Simulation summary

orthorhombic Ag5Co6Ir (No. 65) by r²SCAN → formation energy 0.4 eV per atom
W3Mo4 (Fmm2), -1.6% uniaxial strain along [001] by r²SCAN → lattice constant a 3.175 Å, lattice constant b 4.503 Å, lattice constant c 30.79 Å, density 14.11 g/cm³, mean distance to the nearest neighbour 2.710 Å, shortest distance from W to its first shell of neighbours 2.712 Å
orthorhombic Al2BAs3 (No. 44), +1.5% shear strain between [001] and [100] by GW (G0W0@r²SCAN) → theoretical smallest direct gap 1.829 eV
tetragonal VLaSrO4 (No. 107) by MACE-MPA-0 (machine-learned potential) → volume 14 Å³ per atom
triclinic PbIn2HgI3Cl (No. 1), Cm order with 37% unlike pairs by MACE-MPA-0 (machine-learned potential) → energy relative to the Cm order with 42% unlike pairs -3.599 meV/atom
trigonal ordered Hg0.125Mg0.875S0.75Se0.25 (No. 156) by r²SCAN → electron effective mass 0.31 electron masses
MnFe (P4/nmm) by PBEsol+DMFT → largest lasting moment of a d shell in the paramagnet 1.537 μB, largest instantaneous moment of a d shell 2.340 μB
monoclinic C10H8N2S2 (No. 14), at 3 GPa by HSE06+D3 → theoretical smallest direct gap 3.676 eV, hole mass (harmonic mean over directions) 1.016 m_e
Ag2SiTe3 (Imm2) by r²SCAN → density 5.684 g/cm³, mean distance to the nearest neighbour 2.611 Å, lattice constant a 4.350 Å, lattice constant b 13.09 Å, lattice constant c 6.430 Å, mean distance from the Ag site to its 4 nearest neighbours 2.775 Å
MgHfO3 (R-3) by MACE-MPA-0 (machine-learned potential) (remark: without LO-TO splitting) → highest zone-center phonon 633 cm⁻¹
CsSbF4 (C2) by DFT-LDA (remark: doubtful: it relaxed to a cell whose proportions differ from the given one's by over 8%) → formation energy -2.7 eV per atom
rhombohedral FeV3Ti2 (No. 166) by HSE (remark: without LO-TO splitting) → highest zone-center phonon 410 cm⁻¹
tetragonal Al5CoPt4 (No. 123) by PBEsol+DMFT → largest lasting moment of a d shell in the paramagnet 0.391 μB, largest instantaneous moment of a d shell 1.348 μB, mass enhancement of the quasiparticles 1.308
rhombohedral Ag2CaLi2As2 (No. 166) by GGA-PBEsol → volume 18 Å³ per atom
tetragonal MnCu2Cl4 (No. 82) by PET-OMat-S (machine-learned potential) → shear modulus (Hill average) 8.38 GPa, Young's modulus (Hill average) 22.15 GPa, elastic constant C11 26.92 GPa, elastic constant C12 17.42 GPa, elastic constant C13 17.50 GPa, elastic constant C33 27.90 GPa
rhombohedral CsBrF2 (No. 166) by HSE → theoretical smallest direct gap 4.993 eV, elastic constant C11 17.09 GPa, elastic constant C12 9.44 GPa, elastic constant C13 10.44 GPa, elastic constant C33 17.39 GPa, elastic constant C44 -0.22 GPa
Pb4Si7C (Pm) by r²SCAN → density of states within about 0.4 eV of the Fermi level 0.210 states/eV per atom
monoclinic H4MnO2Cl2 (No. 12) by LDA+U (remark: not the ground state) → theoretical band gap 3.7 eV
VRuPd2 (P4/mmm) by r²SCAN+SOC → density of states within about 0.2 eV of the Fermi level 0.815 states/eV per atom
cubic GaNi2Mg (No. 221) by optB86b-vdW (remark: doubtful: it includes the strain energy of another functional's geometry) → formation energy -0.3 eV per atom
tetragonal ordered Hf0.5Zr0.5PtPd2 (No. 123), +0.8% biaxial strain in the (110) plane by r²SCAN → strain normal to the (110) plane -0.826 %
orthorhombic ordered In0.5Ga0.25Al0.25N (No. 38), -1% uniaxial strain along [100] by HSE → onset of strong absorption (10 per μm) 3.579 eV, reflectance at 589 nm 18.30 %, refractive index at 589 nm 2.490, extinction coefficient at 589 nm 0.102, refractive index at 193 nm 2.682, extinction coefficient at 193 nm 0.779
C6H4N2Se (P21/c), at 3 GPa by PET-OMAD-S+D3(BJ) (machine-learned potential) → volume 10 Å³ per atom; vs experiment: C6H4N2Se (P21/c) at ambient pressure: volume = 12.63 Å³/atom (291 K, diffraction)
trigonal Ge3TeS3Se2 (No. 156) by HSE06+D3(BJ) → density of states within about 0.2 eV of the Fermi level 0.241 states/eV per atom
triclinic CuS2C2O6H6 (No. 2) by PBE0 → theoretical band gap 4.3 eV
tetragonal MgBa2Se2F2 (No. 115) by HSE → theoretical smallest direct gap 3.627 eV
ScAlCl6, sheet, +1.5% biaxial strain in its plane by GGA-PBEsol → electron effective mass 1.62 electron masses
TiMoCo6 (P-6m2), -3% biaxial strain in the (0001) plane, other dimensions held by GGA-PBEsol → density of states within about 0.2 eV of the Fermi level 0.834 states/eV per atom, energy relative to the unstrained cell 46.01 meV/atom, mean in-plane stress, positive in tension -23.22 GPa
orthorhombic AgYBaSe3 (No. 63) by r²SCAN → lattice constant a 4.274 Å, lattice constant b 14.22 Å, lattice constant c 10.75 Å, density 5.808 g/cm³, mean distance to the nearest neighbour 2.772 Å, shortest distance from Ag to its first shell of neighbours 2.612 Å; vs experiment: a = 4.239, b = 14.03, c = 10.636 Å (diffraction, on the paper's own axes)
triclinic InPS3Se (No. 1) by PET-OMat-S (machine-learned potential) → shear modulus (Hill average) 8.57 GPa, Young's modulus (Hill average) 21.38 GPa, Poisson's ratio (Hill average) 0.248, longitudinal speed of sound in a polycrystal 2.808 km/s, transverse speed of sound in a polycrystal 1.625 km/s, elastic Debye temperature 178.2 K
BaSrPt2Al3 (Cm) by HSEsol → density of states within about 0.2 eV of the Fermi level 0.369 states/eV per atom
monoclinic Zn4Cd3Te7 (No. 8) by DFT-LDA → electron effective mass 0.05 electron masses